Computed values

formula & symmetry & system & theory & remark & result & measured \\
\hline
Mo$_{4}$SSe$_{4}$Te$_{3}$ & Pm & - & HSEsol & - & calculated VBM–CBM gap 1.10 eV & - \\
Sr2AuP & Cmcm & - & DFT (LDA) & - & heat of formation -0.82 eV/atom & - \\
LaOs$_{4}$P$_{12}$ & Im$\bar{3}$ & on the lattice of LaOs4As12 & DFT-PBE & - & mean density of states in a window of roughly ±0.4 eV centred on E$_{F}$ 0.321 states/eV per atom & - \\
rock-salt nickel oxide & - & - & DFT-PBEsol & doubtful & C$_{44}$ 38.69 GPa; polycrystalline Poisson's ratio ν (Hill average) 0.399; isotropic aggregate V$_{P}$ 6.486 km s⁻¹; isotropic aggregate V$_{S}$ 2.658 km s⁻¹; θ$_{D}$^el 437.3 K & C44 = 110 GPa (298 K, experiment quoted from du Plessis et al. 1971), Poisson's ratio = 0.28 (single crystal, 298 K), longitudinal speed of sound = 6.6 km/s (293 K), transverse speed of sound = 3.65 km/s (298 K), Debye temperature = 595 K (single crystal, calorimetric, low-temperature specific heat) \\
NaCl-type sodium iodide & - & - & AM05 & - & calculated VBM–CBM gap 3.65 eV & band gap = 5.9 eV (300 K, Tl-activated scintillator) \\
Hg$_{2}$CdTe$_{3}$ & C2 & - & DFT-PBE & - & smallest first-neighbour distance of mercury 2.729 angstrom; d$_{max}$ from Hg to its first coordination shell 2.735 angstrom & - \\
wurtzite GaP & P63mc & - & GW (G0W0@PBE) & - & calculated VBM–CBM gap 2.01 eV & GaP (wurtzite, P63mc): band gap = 2.13 eV (nanostructure, 4 K) \\
K$_{2}$TlScBr$_{6}$ & Fm$\bar{3}$m & at 4 GPa & DFT-PBEsol & - & V/N 31.9 A^3/atom & - \\